When MgAg2SnTe4 (I-4) is calculated with DFT (PBEsol) (remark: without LO-TO splitting), the ω_max(Γ) is 245 cm^-1. We ran PET-MAD-S 1.6 (machine-learned potential) on InAlAsBi (P2221) (on the lattice of InAlAsSb) (remark: without LO-TO splitting) and found that its ω_max(Γ) is 343 cm^-1. We ran rVV10 on MoVS₂Se₂ (P3m1, trigonal) (at 3 GPa) (remark: without LO-TO splitting) and found that its ω_max(Γ) is 411 cm^-1. When Fe₃Ge (Pm-3m, cubic) (-1% uniaxial strain parallel to [111]) is calculated with HSE06 hybrid DFT (remark: without LO-TO splitting), the ω_max(Γ) is 299 cm^-1. We ran MACE-MPA-0 (machine-learned potential) on BaRuNiO₆ (P312, trigonal) (remark: without LO-TO splitting) and found that its ω_max(Γ) is 625 cm^-1. We ran PET-MAD-S 1.6 (machine-learned potential) on LaAu₅F₈ (I-4m2, tetragonal) (fixed LaAg₅F₈ cell) (remark: without LO-TO splitting) and found that its ω_max(Γ) is 452 cm^-1. We ran SevenNet-l3i5 (machine-learned potential) on K2RbErI6 (R3) (remark: without LO-TO splitting) and found that its ω_max(Γ) is 112 cm^-1. We ran DFT (PBEsol) on Mg2CdZnTe4 (I-42m) (remark: without LO-TO splitting) and found that its ω_max(Γ) is 263 cm^-1. We ran HSE06 hybrid DFT on L12 VPd₃ (+2.4% (111) biaxial strain, out-of-plane dimension fixed) (remark: not the ground state; without LO-TO splitting) and found that its ω_max(Γ) is 185 cm^-1. When ZrNbCO (P4/mmm, tetragonal) is calculated with DFT (PBEsol) (remark: without LO-TO splitting), the ω_max(Γ) is 530 cm^-1. We ran PET-OMat-S (machine-learned potential) on Ti₂VMoSi₄ (Pmm2, orthorhombic) (remark: without LO-TO splitting) and found that its ω_max(Γ) is 422 cm^-1. When NiCuTe (F-43m, cubic) is calculated with PET-OMat-S (machine-learned potential) (remark: without LO-TO splitting), the ω_max(Γ) is 207 cm^-1. We ran HISS on ordered Hf₀.₅Zr₀.₅MoGe (I4mm, tetragonal) (remark: without LO-TO splitting) and found that its ω_max(Γ) is 282 cm^-1. When Ca₃AgSn₂ (P4/mmm, tetragonal) is calculated with SevenNet-l3i5 (machine-learned potential) (remark: without LO-TO splitting), the ω_max(Γ) is 155 cm^-1. When Ruddlesden-Popper Sr₂TiO₄ (I4/mmm, tetragonal) (+1.5% isotropic strain within the (110) plane) is calculated with r2SCAN meta-GGA (remark: without LO-TO splitting), the ω_max(Γ) is 551 cm^-1. In the lab, unstrained Sr2TiO4 (I4/mmm) shows a highest zone-centre phonon of 578 cm⁻¹ (powder, Raman). We ran DFT (PBEsol) on NiPtBr₆ (R-3, rhombohedral) (remark: not the ground state; without LO-TO splitting) and found that its ω_max(Γ) is 216 cm^-1. When Y₂RuMg (P4/mmm, tetragonal) is calculated with HSE06 hybrid DFT (remark: without LO-TO splitting), the ω_max(Γ) is 202 cm^-1. When Y₃Au₂Ga (P4/mmm, tetragonal) is calculated with HSE12s (remark: without LO-TO splitting), the ω_max(Γ) is 173 cm^-1. When Mg3Cd3SeTe5 (P3m1) is calculated with r2SCAN meta-GGA (remark: without LO-TO splitting), the ω_max(Γ) is 277 cm^-1. When TaMoRu₄Rh₂ (P4/mmm, tetragonal) is calculated with DFT (PBEsol) (remark: without LO-TO splitting), the ω_max(Γ) is 230 cm^-1. We ran HSE06 hybrid DFT on HgF₂ (Pnma, orthorhombic) (remark: without LO-TO splitting) and found that its ω_max(Γ) is 380 cm^-1. We ran DFT (PBEsol) on KZrPO5 (C2/c) (remark: without LO-TO splitting) and found that its ω_max(Γ) is 1042 cm^-1. We ran PET-OMAD-S (machine-learned potential) on Cu₂ZnSiSe₂Te₂ (Fmm2, orthorhombic) (under uniaxial strain of +2% in the [001] direction, other dimensions fixed) (remark: without LO-TO splitting) and found that its ω_max(Γ) is 358 cm^-1. We ran PET-OMat-S (machine-learned potential) on LaTaC₂ (R-3m, rhombohedral) (remark: without LO-TO splitting) and found that its ω_max(Γ) is 619 cm^-1.